MgZrIrGa in F4̄3m, #216 | DD-RSH-CAM | calculated smallest valence-to-conduction band gap at the same k-point 1.621 eV
berndtite (SnS₂) in P3̄m1, #164, +3.6% shear strain between [0001] and [11-20] | PBEsol+D3 | calculated smallest valence-to-conduction band gap at the same k-point 1.822 eV [experiment: unstrained SnS2 (P-3m1): smallest direct gap = 2.88 eV (optical measurement)]
chalcopyrite CdSnP2 in I-42d, +1.5% shear strain between [110] and [001] | HSE06 | calculated smallest valence-to-conduction band gap at the same k-point 1.143 eV | strain energy Es 0.792 meV atom⁻¹ | shear stress τ 0.664 GPa [experiment: unstrained CdSnP2 (I-42d): band gap = 1.17 eV]
FeAsTe in P2₁/c, #14, -2% uniaxial strain along [010] | HSE06 | calculated smallest valence-to-conduction band gap at the same k-point 1.666 eV | strain energy Es 6.139 meV atom⁻¹ | σ (uniaxial, tension positive) -5.706 GPa
Cd2OTe in I-42d, +3% biaxial strain in the (001) plane | r2SCAN (remark: doubtful: the gap is so narrow that the bands may be crossed or inverted) | calculated smallest valence-to-conduction band gap at the same k-point 0.139 eV
W₂MoS₆ in Cm, #8, +1.2% biaxial strain in the (001) plane | HSE06+D3(BJ) | calculated smallest valence-to-conduction band gap at the same k-point 2.000 eV | strain energy Es 2.686 meV atom⁻¹ | average in-plane stress (tensile positive) 2.094 GPa
AcLuTe₃ in Cmcm, #63 | r2SCAN | calculated smallest valence-to-conduction band gap at the same k-point 1.041 eV
Sc₃Al₂N₅ in R3̄m, #166, +1% biaxial strain in the (0001) plane | evGW0@r²SCAN | calculated smallest valence-to-conduction band gap at the same k-point 2.983 eV
BaMgO2 in P4/nmm, at 4 GPa | LDA | calculated smallest valence-to-conduction band gap at the same k-point 2.822 eV
CsKPdCl₄ in Pmmm, #47, +3% biaxial strain in the (001) plane, other dimensions held | PBEsol | calculated smallest valence-to-conduction band gap at the same k-point 1.691 eV
InS in Pnnm, #58, -1% biaxial strain in the (100) plane | RS-DDH | calculated smallest valence-to-conduction band gap at the same k-point 2.583 eV [experiment: unstrained InS (orthorhombic, Pnnm): smallest direct gap = 2.58 eV (single crystal, 10 K, optical absorption)]
Ga₃PAs₂ in I4̄m2, #119 | r2SCAN | calculated smallest valence-to-conduction band gap at the same k-point 1.377 eV
cubic K2LiAlF6 in Fm-3m | r²SCANh | calculated smallest valence-to-conduction band gap at the same k-point 10.03 eV
CuZn₂GaS₄ in I4̄, #82 | HISS | calculated smallest valence-to-conduction band gap at the same k-point 3.144 eV
NiSnSeS2 in C2/m | LDA | calculated smallest valence-to-conduction band gap at the same k-point 0.715 eV
P₂S₃ in R3̄m, #166 | MN12-SX | calculated smallest valence-to-conduction band gap at the same k-point 0.731 eV
InGa2P2As in Cm, on the lattice of InGa2P2Sb | HSE06 | calculated smallest valence-to-conduction band gap at the same k-point 1.126 eV
InAlSb2 in R3m | HSE06 | calculated smallest valence-to-conduction band gap at the same k-point 1.054 eV
rock-salt GaN in Fm-3m, -1% uniaxial strain along [001] | HSE06 | calculated smallest valence-to-conduction band gap at the same k-point 4.105 eV [experiment: unstrained GaN (wurtzite, P63mc): band gap = 3.4 eV (optical)]
KRb₃Pd₂H₄ in Amm2, #38, -1.6% uniaxial strain along [010] | DD-RSH-CAM | calculated smallest valence-to-conduction band gap at the same k-point 2.639 eV
BaMgC₄ in Cmmm, #65, on the lattice of CaMgC4 | HSE12 | calculated smallest valence-to-conduction band gap at the same k-point 2.622 eV
In₂Ga₂S₃Se in P3m1, #156 | r²SCAN50 | calculated smallest valence-to-conduction band gap at the same k-point 4.308 eV
AgF₂H in P6₃/mmc, #194 | GW (G0W0@PBE) | calculated smallest valence-to-conduction band gap at the same k-point 4.855 eV
Al₆P₂AsSb₃ in P3m1, #156, +3% biaxial strain in the (11-20) plane | PBEsol (remark: doubtful: the gap is so narrow that the bands may be crossed or inverted) | calculated smallest valence-to-conduction band gap at the same k-point 0.033 eV